First-principles data

Calculations on the (010) surface plane of monoclinic ZnGeN2 (P21/c, monoclinic) (15.9 Å thin film) with LDA yield an electron affinity χ of 4.56 eV. Calculations on the (110) surface plane of monoclinic MgV2O6 (C2/m, monoclinic) (12.7 Å thin film) with PBE0 yield an electron affinity χ of 3.96 eV. With HSE06@PBE, we obtain for the (11-20) surface plane of trigonal ordered Na1.5Li1.5Sb (P3m1, trigonal) (10.1 Å thin film) an electron affinity χ of 2.46 eV. With HSE06@PBE, we obtain for the (100) surface plane of orthorhombic Na2MgCl4 (Pbam, orthorhombic) (17.2 Å thin film) an electron affinity χ of 2.54 eV. Calculations on the (110) surface plane of B3 AlP (11.6 Å thin film) with HSE06 yield an electron affinity χ of 4.30 eV. Calculations on the (100) surface of In2Ga3P5 (Imm2) (4.0 Å film) with PBE+D3(BJ) yield an electron affinity χ of 3.71 eV. With r2SCAN, we obtain for the (100) surface of InAlP2 (Pmn21) (4.0 Å film) an electron affinity χ of 3.61 eV. With PBE+D3, we obtain for the (110) surface plane of chalcopyrite AgGaS2 (4.1 Å thin film) an electron affinity χ of 3.67 eV. Calculations on the (100) surface of SnSi2Ge3 (I-4m2) (6.1 Å film, hydrogen-capped) with HSE06@PBE yield an electron affinity χ of 3.09 eV. Calculations on the (100) surface plane of orthorhombic PbSiGe2 (Pmn21, orthorhombic) (8.4 Å thin film) with r2SCAN yield an electron affinity χ of 4.48 eV. Experiment gives HgTe (F-43m) an electron affinity of 5.5 eV. Calculations on the (110) surface plane of cubic HgTe (F-43m, cubic) (13.8 Å thin film) with r2SCAN yield an electron affinity χ of 4.49 eV. Experimentally, GaSb (F-43m) has an electron affinity of 4.1 eV. Calculations on the (11-20) surface plane of wurtzite GaSb (P63mc, hexagonal) (8.6 Å thin film) with HSE06@PBE yield an electron affinity χ of 3.64 eV. With PBE+D3(BJ), we obtain for the (11-20) surface plane of trigonal ordered AlP0.5As0.5 (P3m1, trigonal) (11.9 Å thin film) an electron affinity χ of 3.87 eV. With HSE06, we obtain for the (001) surface of CaCl2-type CaBr2 (Pnnm) (6.5 Å film) an electron affinity χ of 1.83 eV. Calculations on an ultrathin sheet of trigonal HfSn3Se8 (P-3m1, trigonal) (1L) with optB88-vdW yield an electron affinity χ of 5.93 eV. Calculations on a sheet of WMoO6 (Pmc21) (2 layers) with PBE0@PBE (remark: doubtful) yield an electron affinity χ of 7.43 eV. Calculations on the (001) surface plane of rock-salt LiBr (Fm-3m, cubic) (8.1 Å thin film) with LDA yield an electron affinity χ of 1.84 eV. With r2SCAN, we obtain for a thin (001)-oriented layer of CsI (approximately 12 Å thick, with K on the outermost Cs sites) an electron affinity χ of 1.74 eV. Calculations on a thin (0001)-oriented layer of GeO2 (slab thickness of about 10 Å) with HSE06 yield an electron affinity χ of 4.48 eV. Calculations on an ultrathin sheet of ordered Sn0.5Ge0.5Se0.5S0.5 with rev-vdW-DF2 yield an electron affinity χ of 4.23 eV. Calculations on an ultrathin sheet of FePTe3 with HSEsol yield an electron affinity χ of 4.70 eV. Calculations on the (001) surface of Mg3Zn2O5 (Immm) (22.5 Å film) with PBEsol yield an electron affinity χ of 2.93 eV. With PBE, we obtain for the (110) surface of rock-salt RbH (Fm-3m) (12.6 Å film) an electron affinity χ of 0.87 eV. Measurements on ZnTe (zincblende, F-43m) find an electron affinity of 3.53 eV. Calculations on the (110) surface of ZnTe (F-43m) (10.6 Å film) with HSE06@PBE yield an electron affinity χ of 3.09 eV. With HSE06, we obtain for an ultrathin sheet of trigonal PtS2 (P-3m1, trigonal) (3-layer-thick film) an electron affinity χ of 4.73 eV. With PBE0@PBE, we obtain for a thin (11-20)-oriented layer of BAlN2 (ca. 9 Å thick, in the ordered crystal's own setting) an electron affinity χ of 1.74 eV. As measured, the (11-20) surface of ZnO (P63mc) has an electron affinity of 4.38 eV ((11-20) face). With PBE, we obtain for the (11-20) surface plane of ZnO (4.9 Å thin film) an electron affinity χ of 4.45 eV. As measured, the (110) surface of ZnS (F-43m) has an electron affinity of 3.8 eV ((110) face, photoemission ionisation energy minus band gap). With rev-vdW-DF2, we obtain for the (110) surface of zinc-blende ZnS (F-43m) (3.8 Å film) an electron affinity χ of 3.54 eV. In experiments on MgO (Fm-3m), the electron affinity is 1 eV. Calculations on the (110) surface of MgO (Fm-3m) (6.0 Å film) with PBE yield an electron affinity χ of 2.77 eV. With PBEsol, we obtain for the (001) surface plane of orthorhombic CdBiS2Cl (Pnma, orthorhombic) (18.8 Å thin film) an electron affinity χ of 4.11 eV. Calculations on an ultrathin sheet of ordered AlSe0.5S0.5 with HSE06@PBE (remark: doubtful) yield an electron affinity χ of 3.75 eV. Calculations on the (11-20) surface of B2AsSb (R3m) (8.9 Å film) with rSCAN yield an electron affinity χ of 4.64 eV.